Task: estimate the revTPSS result for marcasite-type ruthenium diantimonide (Pnnm).
Answer: cell parameter a 5.968 Å, b-axis length 6.679 Å and c-axis length 3.160 Å
Measurements on it find a = 5.951, b = 6.674, c = 3.179 Å (diffraction, on the paper's own axes).